Calculated properties

Q: What does PET-OMat-S (machine-learned potential) give for orthorhombic MgSiN2 (Pna21) (ε_[010] = +1.2%, uniaxial)?
A: The energy difference ΔE with respect to the unstrained lattice is 1.009 meV atom⁻¹ and the uniaxial tensile stress (negative in compression) is 2.465 GPa.

Task: estimate the SCAN result for NaCl-type NaH.
Answer: cell volume per atom 14 A^3/atom
In the lab, NaH (Fm-3m) shows a volume of 14.53 Å³/atom (diffraction).